Calculated properties

Within r²SCAN + spin-orbit coupling, negative charge carriers (e⁻) in CdP₂Si [#122] is found to have a highest power factor over relaxation time (with a coefficient of at least 100 microvolt per K, 300 K) of 2.6 ×10¹⁰ W/(m K² s), a highest power factor over relaxation time (with a coefficient of at least 100 microvolt per K, 600 K) of 26 ×10¹⁰ W/(m K² s) and a highest power factor over relaxation time (with a coefficient of at least 100 microvolt per K, 900 K) of 52 ×10¹⁰ W/(m K² s).

Experiment gives LiNO3 (R-3c) a formation enthalpy of -482.9 kJ/mol (298.15 K, National Bureau of Standards evaluation of thermochemical measurements). LiNO₃ [#167] was studied in r²SCAN, where its formation energy equals -1.0 eV/atom.

YbGa5 [I4/mmm] was studied in r²SCAN + spin-orbit coupling (remark: The undoped crystal's own electrons and holes change the coefficient by 10 μV/K or more up to 10²¹ per cm³ at 300 K, up to 10²¹ at 600 K and up to 10²¹ at 900 K, and the second set's often at heavier doping and lower temperature too. Those values, of which some even have their sign reversed, hang on the overlap, and on giving electrons and holes the same relaxation time. r2SCAN can close a real gap), where its undoped Seebeck coefficient with scattering by density of states (300 K) equals -33 μV/K, its undoped Seebeck coefficient with scattering by density of states (600 K) equals -48 μV/K and its undoped Seebeck coefficient with scattering by density of states (900 K) equals -50 μV/K.

Within HSE06 + spin-orbit coupling, RhSbSe [P213] is found to have a undoped conductivity over relaxation time (600 K) of 0.00032 ×10¹⁸ per Ω m s and a undoped conductivity over relaxation time (900 K) of 0.023 ×10¹⁸ per Ω m s.